Calculated properties

C7H5Cl2NO2 (P-1, #2); rVV10; volume: 11 Å³/atom
Ni2In-type strontium fluoride, at p = 12 GPa; PBEsol; volume: 12 Å³/atom [lab value: SrF2 (Fm-3m) at ambient pressure: volume = 15.54 Å³/atom (diffraction)]
HfBe2 (P6/mmm, #191), uniaxially strained by +2.25% along [11-20]; r2SCAN; volume: 13 Å³/atom
Ge2SnTe4 (C2/m, #12); PBEsol; volume: 29 Å³/atom
TiLa2MgO6 (R-3, #148); MACE-MPA-0 (machine-learned potential); volume: 12 Å³/atom [lab value: TiLa2MgO6 (P21/c): volume = 12.10 Å³/atom (diffraction)]
AgTa5 (C2/m, #12); r2SCAN; volume: 18 Å³/atom
ZnAu5 (P-62m, #189); SevenNet-l3i5 (machine-learned potential); volume: 18 Å³/atom
AlIn3P2Sb2 (P3m1, #156), -0.5% isotropic strain within the (10-10) plane; r2SCAN; volume: 29 Å³/atom
Al6Ag2NiMo (Amm2, #38), at p = 3 GPa; HISS; volume: 15 Å³/atom
Ga5N2P3 (R3m, #160); PBEsol; volume: 16 Å³/atom
GeSi13 (Cm), +1.6% uniaxial strain along [010]; r2SCAN; volume: 20 Å³/atom
Co3Mn2Si (P-3m1, #164); MACE-MPA-0 (machine-learned potential); volume: 11 Å³/atom
In2S3 (R-3c), +1.5% uniaxial strain along [0001]; HSE06; volume: 22 Å³/atom [lab value: unstrained In2S3 (R-3c): volume = 21.83 Å³/atom (diffraction)]
theta-CuAl2 (I4/mcm, #140), -1.2% isotropic strain within the (100) plane; HSE06; volume: 14 Å³/atom [lab value: unstrained CuAl2 (I4/mcm): volume = 14.96 Å³/atom (diffraction)]
CaGe2S3 (P-3m1, #164); r2SCAN+SOC; volume: 21 Å³/atom
antiperovskite InSc3N, at p = 6 GPa; WC; volume: 16 Å³/atom [lab value: InSc3N (Pm-3m) at ambient pressure: volume = 17.60 Å³/atom (diffraction)]